r²SCAN run on rhombohedral CoLaO3, +1% (0001) biaxial strain finished: out-of-plane strain ε_⊥ for the (0001) orientation = -0.776 %
r2SCAN+SOC run on MoV3C4 in I4/mmm, #139 finished: D(E) averaged from about 0.2 eV below to about 0.2 eV above E_F = 0.546 states/eV per atom
DFT-LDA run on BaSr2RhO5 in Immm finished: cell volume per atom = 14.4 Å³ per atom
GGA-PBEsol run on Fe2Ni in Immm finished: bulk modulus K = 202 GPa; vs measured: Fe2Ni (alloy, Fm-3m): bulk modulus = 101.6 GPa (298 K, adiabatic)